DFT results

Task: estimate the PET-OMAD-S (machine-learned potential) result for Ag4Al (space group Immm) (at 5 GPa).
Answer: lowest optical phonon frequency at Γ (imaginary shown as negative) 61.51 cm-1

Task: estimate the PBEsol result for LuCuSi (space group P63mc) (+2% biaxial strain parallel to (0001)).
Answer: lowest optical phonon frequency at Γ (imaginary shown as negative) 103.2 cm-1

Q: What does PBEsol give for rhombohedral Sb (space group R-3m)?
A: The lowest optical phonon frequency at Γ (imaginary shown as negative) is 94.77 cm-1.

As measured, LuPO4 (I41/amd) has a thermal conductivity of 11.97 W/(m K) (polycrystal, 98% dense, 293 K, from thermal diffusivity and specific heat).
Q: What does PBEsol give for zircon-type lutetium(III) phosphate (space group I41/amd)?
A: The lowest optical phonon frequency at Γ (imaginary shown as negative) is 114.4 cm-1, the average κ_L at 300 K is 14.40 W/m·K, the basal-plane (⊥ c) lattice thermal conductivity at T = 300 K is 13.14 W/m·K, the c-axis phonon thermal conductivity κ_ph at T = 300 K is 16.92 W/m·K and the Tr(κ_L)/3 at 300 K with zero isotopic mass variance is 14.42 W/m·K.

Q: What does HSE06 give for Fr2ZnF5 (space group P4/mmm)?
A: The lowest optical phonon frequency at Γ (imaginary shown as negative) is 39.72 cm-1.

Q: What does HSE06 give for TiRh2Al3 (space group P4/mmm)?
A: The lowest optical phonon frequency at Γ (imaginary shown as negative) is 117.4 cm-1.

Task: estimate the PBEsol result for SnGe4C (space group I-4m2) (external pressure of 1 GPa).
Answer: lowest optical phonon frequency at Γ (imaginary shown as negative) 44.13 cm-1

Task: estimate the LDA result for PdCuSc2 (space group Fm-3m).
Answer: lowest optical phonon frequency at Γ (imaginary shown as negative) 81.09 cm-1

Task: estimate the PBEsol result for Ba2Y2LiAg3 (space group I4mm) (uniaxial [001] strain of -1.5%).
Answer: lowest optical phonon frequency at Γ (imaginary shown as negative) 45.42 cm-1

Task: estimate the PBEsol result for SrMgZn2 (space group R3m).
Answer: lowest optical phonon frequency at Γ (imaginary shown as negative) 81.50 cm-1, 300 K lattice-scattering resistivity in the basal plane 14.48 μΩ-cm, e-ph resistivity at 300 K (I ∥ c) 32.31 μΩ-cm, λ_e-ph 0.436 and electronic mean free path at T = 300 K 8.243 nm

Q: What does PET-MAD-S 1.6 (machine-learned potential) give for Ga2Al2PN3 (space group R3m)?
A: The lowest optical phonon frequency at Γ (imaginary shown as negative) is 87.67 cm-1.

Q: What does optPBE-vdW give for LiThNTe (space group R-3m)?
A: The lowest optical phonon frequency at Γ (imaginary shown as negative) is 65.91 cm-1.

Q: What does optB88-vdW give for ordered Rb0.5Li0.5HI2 (space group I222)?
A: The lowest optical phonon frequency at Γ (imaginary shown as negative) is 20.71 cm-1.

Task: estimate the LDA result for ordered GaP0.25As0.5Sb0.25 (space group P-4m2).
Answer: lowest optical phonon frequency at Γ (imaginary shown as negative) 52.53 cm-1

Task: estimate the SevenNet-0+D3(BJ) (machine-learned potential) result for TiAs2O6F2 (space group P-3m1).
Answer: lowest optical phonon frequency at Γ (imaginary shown as negative) -104.0 cm-1

Task: estimate the GFN1-xTB (tight binding) result for B2AsN (space group P-4m2) (+1.5% biaxial strain in the (001) plane, other dimensions held).
Answer: lowest optical phonon frequency at Γ (imaginary shown as negative) 292.1 cm-1